formula; space group; case; measured; functional; remark; result
AgCu2Br3; Cmcm; -; -; DFT-PBEsol; doubtful; harmonic mean of the directional hole effective masses 1.822 m0
In2SbAs; Cm; Cm site ordering; -; DFT-PBEsol; -; cell volume per atom 31 Å³/atom
BaZr2O5; C2/m; -; -; DFT-PBEsol; -; average distance from the Zr site to the atoms in its nearest-neighbour shell 2.105 Å
Ga2AlBN4; Cm; -; -; AM05; -; theoretical band gap Eg 2.9 eV
Mg3HgSTe3; Pmm2; -0.5% uniaxial strain parallel to [100]; -; PBE0+D3(BJ)-ATM; -; theoretical smallest direct gap 2.616 eV
Pd4Ni3; R-3m; -; -; WC; -; "near-Fermi-level density of states (DOS, window half-width ≈ 0.2 eV) 1.613 states/eV per atom; spin polarization P close to the Fermi level -70.81 %; maximum site-projected spin moment 0.892 μB"
SnSi2; I-4m2; -; -; HSE06@PBE; -; theoretical smallest direct gap 0.759 eV
FeCo7; Cmm2; -; -; EAM (force field); -; cell volume per atom 11 Å³/atom
Li2MnF6; P-31c; -; -; PBE+U; -; maximum site-projected spin moment 2.958 μB
PdTeSe; P21/c; +1.6% strain along the [001] axis, no transverse cell relaxation; -; DFT-PBE; -; "nearest-neighbor distance averaged over all atoms 2.601 Å; shortest bond length from Te to its first coordination sphere 2.696 Å; distance from tellurium to the furthest atom in its first coordination sphere 2.838 Å"
InF3; Pm-3m; -; InF3 (R-3c): formation enthalpy -1189.9 kJ/mol, or -3.0831 eV/atom (298 K); PET-MAD-S 1.6 (machine-learned potential); -; formation energy -2.8 eV atom⁻¹
Sc2V3InO9; P63cm; -; -; PBE+U; -; formation energy -2.8 eV atom⁻¹
MgSnN2; P3m1; -; -; DFT-PBEsol; -; "a 3.420 Å; c-axis length 5.543 Å; calculated density 5.058 g/cc; nearest-neighbor distance averaged over all atoms 2.046 Å; shortest bond length from Mg to its first coordination sphere 2.061 Å; distance from magnesium to the furthest atom in its first coordination sphere 2.142 Å"
Nd3Co2Ge3; Cmcm; -; -; DFT-PBE; -; formation energy -0.6 eV atom⁻¹
M'-type YTaO4; -; -; -; GLLB-SC; -; effective mass of electrons 2.24 m0
SnGe; P63mc; -; -; DFT-PBE; -; cell volume per atom 30 Å³/atom
TiTa; Cmmm; -; -; EAM (force field); -; relative energy E_rel (reference: P3m1 structure) -34.74 meV atom⁻¹
Al2O3; R-3; -3% biaxial strain in the (0001) plane; unstrained Al2O3 (sapphire, R-3c): band gap 9.0 eV; hybrid DFT (HSE06); -; theoretical smallest direct gap 8.061 eV
TaSi5C6; P3m1; -; -; DFT-PBEsol; -; cell volume per atom 11 Å³/atom
Ti4AlGeC2; P-6m2; +2.4% biaxial strain parallel to (0001); -; DFT-PBE; -; cell volume per atom 14 Å³/atom
B2 TlBr; -; -; hole mass 0.7 m_e (cubic, polaron); DFT-PBE; -; harmonic mean of the directional hole effective masses 0.322 m0
RuCoPtSi6; I4mm; -; -; PET-OMat-S (machine-learned potential); -; "VRH shear modulus G 39.66 GPa; Hill-averaged Young's modulus 109.7 GPa; elastic stiffness coefficient c11 212.8 GPa; elastic stiffness coefficient c12 103.9 GPa; elastic stiffness coefficient c13 144.5 GPa; elastic stiffness coefficient c33 199.3 GPa"
TiAl2; Fm-3m; -; -; PET-OMat-S (machine-learned potential); without LO-TO splitting; highest-frequency Γ mode without LO–TO splitting 324 cm^-1
half-Heusler TaFeSb; F-43m; -3% uniaxial strain along [110]; -; DFT-PBE; -; "calculated density 11.41 g/cc; nearest-neighbor distance averaged over all atoms 2.536 Å; shortest bond length from Ta to its first coordination sphere 2.528 Å; distance from tantalum to the furthest atom in its first coordination sphere 2.610 Å; ⟨ε⊥⟩ 0.969 %"
Mn4GaAlC4; C2/m; -; -; DFT-PBE; not the ground state; "near-Fermi-level density of states (DOS, window half-width ≈ 0.2 eV) 0.663 states/eV per atom; spin polarization P close to the Fermi level -48.16 %; maximum site-projected spin moment 2.322 μB"
Ba6ZrSnO2; P4/mmm; +1% uniaxial strain parallel to [001]; -; DFT (r2SCAN); -; near-Fermi-level density of states (DOS, window half-width ≈ 0.2 eV) 1.127 states/eV per atom
CdCl2; P42/nmc; -; CdCl2 (R-3m): band gap 6.4 eV (single crystal, near-normal-incidence reflectance); GW (G₀W₀@PBE); -; theoretical smallest direct gap 4.685 eV
TaW3S8; Cm; -1% biaxial strain parallel to (100); -; PBE+D3(BJ); -; cell volume per atom 17 Å³/atom
BiFeO3; P4mm; pressure: 3 GPa; BiFeO3 (perovskite, R3c) at ambient pressure: ordered moment 3.7 μB (for Fe, neutron diffraction); DFT (LDA); -; maximum site-projected spin moment 3.520 μB
antiperovskite Y3InC; -; -; -; DFT-PBEsol; -; cell volume per atom 23 Å³/atom
Sn3SiO8; P2/m; -; -; DFT-PBE; -; cell volume per atom 11 Å³/atom
L10 CoPt; -; -; -; DFT (r2SCAN); doubtful: it includes the strain energy of another functional's geometry; formation energy -0.1 eV atom⁻¹